We ran DFT (PBEsol) on Co2NbRh in P4/mmm and found that its frequency of the lowest Γ-point optical mode (negative values denote imaginary frequencies) is 158.8 1/cm, its phonon resistivity ρph perpendicular to c at T = 300 K is 11.08 μΩ cm, its phonon-limited resistivity along the c axis at 300 K is 10.21 μΩ cm, its electron-phonon coupling strength λ is 0.216 and its electron mean free path (EMFP) at 300 K is 10.08 nm.
When AsBaMn2Sb in I4mm is calculated with HSE06 hybrid DFT (remark: not the ground state; doubtful: it relaxed to a cell whose proportions differ from the given one's by over 8%), the frequency of the lowest Γ-point optical mode (negative values denote imaginary frequencies) is 56.67 1/cm.
We ran vdW-DF-cx on CaF6Pd in Fm-3m (+3% (111) biaxial strain) and found that its volume per atom is 18.2 Å³/atom. In experiments on unstrained CaF6Pd (R-3), the volume is 14.18 Å³/atom (diffraction).
When Al2Cu2HfPd2Ti in P-4m2 is calculated with MS-PBEl, the volume per atom is 14.9 Å³/atom.
When CaGePt in Imm2 (under an applied pressure of 3 GPa) is calculated with SevenNet-0 (machine-learned potential), the volume per atom is 19.7 Å³/atom. Experimentally, CaGePt (Pnma) at ambient pressure has a volume of 19.59 Å³/atom (diffraction).
We ran AM05 on InGaTe2 in P4/mmm and found that its density of electronic states g(E) within roughly 0.2 eV on either side of the Fermi level is 0.455 states/eV per atom and its mean magnitude of the group velocity on the Fermi surface is 7.921 10⁵ m/s.
When Ca3Mg2Se6Sr in C2 is calculated with r2SCAN meta-GGA, the harmonic average of the effective mass of holes over crystal directions is 0.470 mₑ and the highest zone-center phonon frequency of the computed cell is 263.9 1/cm.
When BrO2PbSb in Cmcm is calculated with rSCAN (remark: doubtful: it includes the strain energy of another functional's geometry), the formation energy from the elements is -1.44 eV per atom.
When K2Li2PtO4 in C2/m (+1% uniaxial strain along [001], other dimensions held) is calculated with r2SCAN meta-GGA (remark: without LO-TO splitting), the highest phonon wavenumber at q = 0 (without LO–TO splitting) is 708 1/cm.
When Ba4SSe3 in Cmmm (+1.2% biaxial strain in the (100) plane) is calculated with DFT-LDA, the theoretical band gap is 1.86 eV.
When Ni2Sc3Zn in P4/mmm is calculated with HSE06 hybrid DFT, the density of electronic states g(E) within roughly 0.2 eV on either side of the Fermi level is 0.440 states/eV per atom.
When AuFe4Zr in F-43m (-1.5% biaxial strain in (001), no Poisson relaxation) is calculated with HSE06 hybrid DFT, the theoretical band gap is 0.00 eV.
We ran HSE06 hybrid DFT on Al3As5B2 in R3m (+1.2% (10-10) biaxial strain) and found that its frequency of the lowest Γ-point optical mode (negative values denote imaginary frequencies) is 56.76 1/cm.
When Cd2Zn3S3Se2 in R3m is calculated with HSE06 hybrid DFT, the formation energy from the elements is -0.82 eV per atom.
We ran MACE-MPA-0 (machine-learned potential) on Ba5Bi2OS in P4/mmm and found that its C44 is 16.24 GPa, its polycrystalline Poisson's ratio ν (Hill average) is 0.251, its aggregate compressional wave velocity VP is 3.102 km s⁻¹, its S-wave velocity of the polycrystalline material is 1.789 km s⁻¹ and its θD^el is 175.1 K.
We ran Tersoff (force field) on zinc-blende GeSi (+1.2% (110) biaxial strain) and found that its frequency of the lowest Γ-point optical mode (negative values denote imaginary frequencies) is 432.6 1/cm.